Cr4WC4N (space group R-3m); SevenNet-0 (machine-learned potential); volume: 9 Å3/atom
Ta2Nb3Hg (space group Cmmm); MACE-MPA-0 (machine-learned potential); volume: 19 Å3/atom
BaSrH2Br4 (space group P1), P1-ordered, unlike-pair fraction 58%; PET-OMat-S (machine-learned potential); volume: 30 Å3/atom
C2H4N2Se2 (space group P21/c); PET-OMAD-S+D3(BJ) (machine-learned potential) (remark: doubtful: it relaxed to a cell whose proportions differ from the given one's by over 8%); volume: 12 Å3/atom
La3ScSb5 (space group P63/mcm); PET-OMat-S (machine-learned potential); volume: 29 Å3/atom
RuGa (space group Immm); SG4; volume: 14 Å3/atom [observed: RuGa (Pm-3m): volume = 13.64 Å³/atom (diffraction)]
Ti2WAl2 (space group C2/m), pressurized to 5 GPa; HSE; volume: 15 Å3/atom
SnW2O8 (space group P-3m1); r2SCAN+D3(BJ); volume: 16 Å3/atom
SrIr3Ga2 (space group P6/mmm); GGA-PBEsol; volume: 17 Å3/atom
As2Se3 (space group C2/m), uniaxial strain ∥ [010]: +1%; r2SCAN+D3(BJ); volume: 24 Å3/atom [observed: unstrained As2Se3 (C2/m): volume = 23.13 Å³/atom (diffraction)]
Ni2Cu7Sn3 (space group P3m1); MACE-MPA-0 (machine-learned potential); volume: 14 Å3/atom
Fe2CoAl2Ga2 (space group Fmmm), (001)-plane biaxial strain: -4.5%; GGA-PBEsol; volume: 12 Å3/atom
Ga2SiGeO6 (space group P31m); HSE; volume: 12 Å3/atom
BaSrMgGa2As4 (space group Cm); r²SCAN; volume: 25 Å3/atom
NaSrSb (space group P63/mmc); GGA-PBEsol; volume: 31 Å3/atom
TlVN2 (space group Fd-3m); r²SCAN; volume: 17 Å3/atom